First-principles data

| formula | symmetry | system | method | result | observed |
|---|---|---|---|---|---|
| NaZnGe | P4/nmm, no. 129 | - | GGA-PBEsol | Voigt–Reuss–Hill shear modulus 20.07 GPa; VRH Young's modulus 51.13 GPa; single-crystal elastic constant C11 61.91 GPa; single-crystal elastic constant C12 22.45 GPa; single-crystal elastic constant C13 29.62 GPa; single-crystal elastic constant C33 51.63 GPa | - |
| HfSiC2 | P3m1 | - | GGA-PBEsol | Voigt–Reuss–Hill shear modulus 61.55 GPa; VRH Young's modulus 165.0 GPa; single-crystal elastic constant C11 286.6 GPa; single-crystal elastic constant C12 102.2 GPa; single-crystal elastic constant C13 133.7 GPa | - |
| cesium silicofluoride | Fm-3m, no. 225 | - | GGA-PBEsol | Voigt–Reuss–Hill shear modulus 7.10 GPa; VRH Young's modulus 19.00 GPa; single-crystal elastic constant C11 28.78 GPa; single-crystal elastic constant C12 14.95 GPa; single-crystal elastic constant C44 7.22 GPa | - |
| AlBN2 | R3m, no. 160 | -1.6% biaxial strain in the (0001) plane | GGA-PBEsol | Voigt–Reuss–Hill shear modulus 152.0 GPa; VRH Young's modulus 386.0 GPa; single-crystal elastic constant C11 500.5 GPa; single-crystal elastic constant C12 184.2 GPa; single-crystal elastic constant C13 110.0 GPa | - |
| cubic boron nitride | - | +0.5% biaxial strain in the (001) plane | GGA-PBEsol | Voigt–Reuss–Hill shear modulus 382.9 GPa; VRH Young's modulus 857.0 GPa; energy relative to the unstrained structure 0.771 meV/atom; average in-plane normal stress (+ tensile, − compressive) 4.373 GPa; isotropic Poisson ratio (VRH) 0.119 | BN (F-43m): Poisson's ratio 0.12 (single crystal, dense-aggregate value from single-crystal elastic constants); unstrained BN (cubic, F-43m): shear modulus 409 GPa (isotropic average), Young's modulus 850 GPa (ceramic, 298 K) |
| γ-TiAl | P4/mmm | at 4 GPa | PET-OMAD-S (machine-learned potential) | Voigt–Reuss–Hill shear modulus 67.42 GPa; VRH Young's modulus 171.4 GPa; single-crystal elastic constant C11 192.0 GPa; single-crystal elastic constant C12 69.78 GPa; single-crystal elastic constant C13 103.3 GPa; single-crystal elastic constant C33 189.9 GPa | TiAl (γ, P4/mmm) at ambient pressure: shear modulus 70.1 GPa, Young's modulus 185 GPa (298 K) |
| Au2CuIn | P3m1 | - | PET-OMAD-S (machine-learned potential) | Voigt–Reuss–Hill shear modulus 22.12 GPa; VRH Young's modulus 62.48 GPa; single-crystal elastic constant C11 129.9 GPa; single-crystal elastic constant C12 102.3 GPa; single-crystal elastic constant C13 111.4 GPa; single-crystal elastic constant C33 182.6 GPa | - |
| HfNbC2 | P4/mmm, no. 123 | 1 + 1 superlattice | r²SCAN | Voigt–Reuss–Hill shear modulus 212.2 GPa; VRH Young's modulus 507.5 GPa; Drude ħω_p (rms average over x, y and z) 6.203 eV; basal-plane Drude plasma energy ħω_p 5.951 eV; Drude plasma frequency for light polarized along c 6.679 eV; ⟨ρλ⟩ (orientational average) 10.15 10⁻¹⁶ Ω m² | - |